crystal	symmetry	observed	functional	remark	result
AgFeO2	I-42d	AgFeO2 (R-3m): volume 12.39 Å³/atom (diffraction)	r²SCAN+U	-	volume 14 Å³/atom
MnMoP	Pnma	-	DFT-r2SCAN	-	volume 13 Å³/atom
calcite-type AlBO3	R-3c	-	DFT-r2SCAN	-	smallest cell that fits Si(001) within 2% 119 Å²; strain at the best simple match to Si(001) 12.1 %
Ac2HfO6Zn	I4/m	-	DFT-r2SCAN	-	net magnetic moment 0.0 μB/atom
CoMn	Pm-3m	-	DFT-r2SCAN	-	density 8.25 g/cm³; cohesive energy 4.10 eV/atom; states at Fermi level 0.74 per eV per atom
Fe6MnN2Pt	I4/mmm	-	DFT-r2SCAN	-	largest atomic moment 3.14 μB; magnetisation 2.13 T; size of the spin polarisation at Fermi level 61 %; lead of parallel spins over the best other order 20.7 meV per magnetic atom
B2 HfOs	-	formation enthalpy -93.4 kJ/mol, or -0.484 eV/atom	DFT-r2SCAN	-	formation energy -0.8 eV/atom
BaYMgO2(BO3)	P4bm	-	DFT-r2SCAN	-	formation energy -3.2 eV/atom
Br2Ca2Co15	P-3	-	DFT-r2SCAN	the magnetic order is undecided	net magnetic moment 1.4 μB/atom
As4FeSr2Zn3	P3m1	-	DFT-r2SCAN	-	volume 22 Å³/atom
FeCrO3	R32	-	r²SCAN+U	-	net magnetic moment 0.0 μB/atom
Cu3Ga4Mn5Ni8	I4mm	-	DFT-PBE	-	net magnetic moment 1.0 μB/atom